{"compound": "orthorhombic Al3GaInP5", "space_group": "No. 44", "method": "PET-MAD-S 1.6 (machine-learned potential)", "cell volume per atom [A^3/atom]": 21.4}
{"compound": "monoclinic NiPtPd2S8", "space_group": "No. 12", "method": "r2SCAN+D3(BJ)", "cell volume per atom [A^3/atom]": 18.9}
{"compound": "Sr2AsAt", "space_group": "R-3m", "method": "DFT-PBEsol", "cell volume per atom [A^3/atom]": 36.0}
{"compound": "TaIrRhCo", "space_group": "P-1", "method": "DFT-HSE06", "cell volume per atom [A^3/atom]": 13.6}
{"compound": "Pt3In", "space_group": "P63/mmc", "experimental value": "Pt3In (Pm-3m): volume = 15.86 Å³/atom (diffraction)", "method": "PET-OMAD-S (machine-learned potential)", "cell volume per atom [A^3/atom]": 16.0}
{"compound": "Sn2OFBr", "space_group": "Cmme", "method": "r2SCAN+D3(BJ)-ATM", "cell volume per atom [A^3/atom]": 20.2}
{"compound": "Heusler HfPd2Sn", "space_group": "Fm-3m", "method": "DFT-PBEsol", "cell volume per atom [A^3/atom]": 17.3}
{"compound": "tetragonal AuAgCs2Cl6", "space_group": "No. 139", "experimental value": "volume = 29.98 Å³/atom (diffraction)", "method": "DFT-HSE06", "cell volume per atom [A^3/atom]": 32.0}
{"compound": "monoclinic PbBa4At4", "space_group": "No. 12", "method": "PET-MAD-S 1.6 (machine-learned potential)", "cell volume per atom [A^3/atom]": 52.7}
{"compound": "PdNi", "space_group": "P3m1", "method": "MEAM (force field)", "cell volume per atom [A^3/atom]": 13.1}
{"compound": "rhombohedral NaHS", "space_group": "No. 160", "method": "r2SCAN+D4", "cell volume per atom [A^3/atom]": 16.7}
{"compound": "monoclinic AlIn2P2Sb", "space_group": "No. 8", "method": "DFT-r2SCAN", "cell volume per atom [A^3/atom]": 26.7}
{"compound": "Mg2Pd5Ag5", "space_group": "C2/m", "method": "EAM (force field)", "remark": "doubtful: it relaxed to a cell whose proportions differ from the given one's by over 8%", "cell volume per atom [A^3/atom]": 16.7}
{"compound": "orthorhombic AuRbS2", "space_group": "No. 63", "method": "DFT-PBEsol", "cell volume per atom [A^3/atom]": 33.6}
{"compound": "monoclinic Al3Ga2O8", "space_group": "No. 12", "method": "DFT-PBEsol", "cell volume per atom [A^3/atom]": 9.8}
{"compound": "monoclinic Zn3Hg2STe4", "space_group": "No. 8", "method": "Stillinger-Weber (force field)", "cell volume per atom [A^3/atom]": 28.6}